Calculated properties

SevenNet-0 (machine-learned potential) gives InSbP$_2$O$_8$ (C2/m) (remark: without LO-TO splitting) a highest optical phonon frequency at Γ of 1153 cm⁻¹.

MACE-MPA-0 (machine-learned potential) gives intermetallic Nb$_2$PtAl$_3$ (R$\bar{3}$m) (remark: without LO-TO splitting) a highest optical phonon frequency at Γ of 375 cm⁻¹.

Stillinger-Weber (force field) gives Cd$_4$HgTe$_2$Se$_3$ (Cm) (remark: without LO-TO splitting) a highest optical phonon frequency at Γ of 242 cm⁻¹.

DFT (r2SCAN) gives Ca$_3$Ag$_3$SbP$_2$ (P$\bar{6}$) (in the Ca$_3$Ag$_3$AsP$_2$ lattice) (remark: without LO-TO splitting) a highest optical phonon frequency at Γ of 265 cm⁻¹.

In the lab, YTaO4 (C2/c) at ambient pressure shows a highest zone-centre phonon of 825 cm⁻¹ (powder, Raman at room temperature). DFT (PBEsol) predicts that YTaO$_4$ (yttrium tantalum oxide) (P$\bar{4}$m2) (pressure: 2.5 GPa) (remark: without LO-TO splitting) has a highest optical phonon frequency at Γ of 675 cm⁻¹.

hybrid DFT (HSE06) gives Hf$_2$Zr$_2$C$_3$O (R$\bar{3}$m) (remark: without LO-TO splitting) a highest optical phonon frequency at Γ of 668 cm⁻¹.

DFT (LDA) gives Nb$_2$Co$_3$NiSi$_4$ (niobium cobalt nickel silicide) (P$\bar{4}$m2) (remark: without LO-TO splitting) a highest optical phonon frequency at Γ of 564 cm⁻¹.

DFT (PBEsol) gives Ag$_3$BiSe$_4$ (silver bismuth selenide) (P$\bar{4}$3m) (remark: without LO-TO splitting) a highest optical phonon frequency at Γ of 174 cm⁻¹.